Calculated properties

formula; space group; functional; remark; result; observed
tetragonal Tl4Hg3CdCl4; I-42m, No. 121; r²SCAN; -; ΔE_f -0.73 eV atom⁻¹; -
ferroelectric LiNbO3; R3c; GGA-PBEsol; without LO-TO splitting; highest optical phonon frequency at Γ 876 cm-1; LiNbO3 (R-3): highest zone-centre phonon 738 cm⁻¹ (powder, Raman scattering)
triclinic AsSe3S2F; P1, No. 1; LDA; doubtful: it includes the strain energy of another functional's geometry; ΔE_f -0.35 eV atom⁻¹; -
CaCd3F4Cl4; Pm; HSE06+D3(BJ); -; theoretical E_gap 4.92 eV; -